Simulation summary

HSE run on Be2Sn2As3P (C2) finished: calculated band gap = 1.37 eV
HSE run on YAgCr2O8 (I-4) finished: calculated band gap = 2.47 eV
r2SCAN+rVV10 run on FeCo5Ga2 (I4/mmm) finished: calculated band gap = 0.00 eV
HSE run on RbTe (P63/mmc) finished: calculated band gap = 0.00 eV
HSE06+D3 run on 1T-PtSe2 (P-3m1) finished: calculated band gap = 0.00 eV; vs experimental value: PtSe2 (1T, P-3m1): band gap 0.62 eV (film, bilayer, scanning tunneling spectroscopy)
HSE run on InAl2N3 (Cmc21) finished: calculated band gap = 3.51 eV
r²SCAN run on SiS (Pnma) finished: calculated band gap = 0.34 eV
r²SCAN run on Sc3Ru3CP2 (P-62m) finished: calculated band gap = 0.00 eV
HSE run on Na3GaF6 (P21/c) finished: calculated band gap = 8.60 eV
r²SCAN run on TbTiO3F (P21/c) (remark: 4f levels left out) finished: calculated band gap = 3.72 eV
HSE run on HgZn2Se3 (Cc) finished: calculated band gap = 1.43 eV
HSE run on SmBiTe3 (R3m) (remark: 4f levels left out) finished: calculated band gap = 1.45 eV
r²SCAN run on FePd5 (Cmmm) finished: calculated band gap = 0.00 eV
an optimally tuned hybrid run on alpha-LiAlO2 (R-3m) finished: calculated band gap = 10.21 eV
DD-r2SCANH with spin-orbit coupling run on SnNb2O6 (C2/c) finished: calculated band gap = 2.77 eV; vs experimental value: band gap 2.4 eV
r2SCAN+rVV10 run on AuIn3O6 (C2/m) finished: calculated band gap = 0.34 eV